First-principles data

We ran WC on MgCd2Se3 (space group #156) and found that its electron effective mass is 0.09 m_e.
We ran DFT (r2SCAN) on Ru4FeAl3 (space group #123) and found that its volume is 13.1 Å³/atom.
When TaPCl (space group Cm) (+2% biaxial strain in the (001) plane) is calculated with r2SCAN+D3(BJ), the density of states within about 0.2 eV of the Fermi level is 0.239 states/eV per atom, the energy relative to the unstrained cell is 6.820 meV/atom and the mean in-plane stress, positive in tension is 2.946 GPa.
When SrMg4O5 (space group C2/m) (+3% biaxial strain in the (001) plane) is calculated with DFT (r2SCAN), the lattice constant a is 10.42 Å, the lattice constant b is 3.147 Å, the lattice constant c is 7.907 Å, the density is 3.847 g/cm³, the mean distance to the nearest neighbour is 2.095 Å and the shortest distance from Sr to its first shell of neighbours is 2.443 Å.
When Ba3RuS6 (space group #167) is calculated with r2SCAN-L, the density of states within about 0.4 eV of the Fermi level is 0.912 states/eV per atom.
When MgCd4S2Se3 (space group #160) is calculated with DFT-LDA (remark: doubtful: it includes the strain energy of another functional's geometry), the formation energy is -0.73 eV/atom.
We ran evGW0@r2SCAN on C6H3I2NO3 (space group P-1) and found that its calculated band gap is 4.77 eV.
We ran DFT (r2SCAN) on WTiCrC3 (space group P-6m2) (P-6m2 order with 0% unlike pairs) and found that its volume is 9.8 Å³/atom.
When PbGe2Si5 (space group #25) (at 2 gigapascals) is calculated with hybrid DFT (HSE06), the onset of strong absorption (10 per μm) is 2.261 eV, the reflectance at 589 nm is 39.65 %, the refractive index at 589 nm is 4.377, the refractive index at 193 nm is 1.149 and the extinction coefficient at 193 nm is 2.965.
We ran hybrid DFT (HSE06) on RuW3C2N2 (space group #156) and found that its formation energy is 0.09 eV/atom.
When CuCd2ScTe4 (space group #121) is calculated with DFT (r2SCAN), the electron effective mass is 0.52 m_e.
When Ga5N4P (space group #119) ((001) biaxial strain, ε = +0.5%) is calculated with DFT (r2SCAN), the strain normal to the (001) plane is -0.581 %.
When ScPd6Pb2 (space group #189) is calculated with DFT (PBEsol) (remark: without LO-TO splitting), the highest zone-center phonon is 254 cm-1.
When Ni4Ag5 (space group #139) is calculated with r2SCAN+rVV10, the volume is 14.1 Å³/atom.
We ran WC on MgSnO3 (magnesium metastannate) (space group #127) and found that its calculated smallest direct gap is 1.729 eV.
When MgSiO3 (magnesium metasilicate) (space group #14) ((100) biaxial strain, ε = +3%) is calculated with DFT (PBEsol) (remark: without LO-TO splitting), the highest zone-center phonon is 1095 cm-1. In the lab, unstrained MgSiO3 (R-3) shows a highest zone-centre phonon of 802 cm⁻¹ (powder, 293 K, Raman spectroscopy).
When ilmenite zinc metastannate is calculated with MACE-MPA-0 (machine-learned potential), the bulk modulus is 151 GPa.
When Pt5TiGe3 (space group Amm2) is calculated with PET-OMat-S (machine-learned potential), the formation energy is -0.48 eV/atom.
We ran PET-OMat-S (machine-learned potential) on MgCd3Te4 (space group #215) and found that its longitudinal speed of sound in a polycrystal is 3.192 km/s, its transverse speed of sound in a polycrystal is 1.568 km/s and its elastic Debye temperature is 159.0 K.
When Sr6TaO8 (space group Fm-3m) is calculated with DFT (PBEsol), the calculated band gap is 0.00 eV.
When MgAg2GeSe4 (space group #40) is calculated with DFT (r2SCAN), the electron effective mass is 0.11 m_e.
We ran SCAN on ZrNb2Pt (space group #40) and found that its calculated band gap is 0.00 eV.
When LiPd2 (space group #227) is calculated with DFT-LDA (remark: without LO-TO splitting), the highest zone-center phonon is 354 cm-1.
When Sc3AlN4 (space group #65) is calculated with DFT (PBEsol), the energy relative to the P21/m order is 17.08 meV/atom.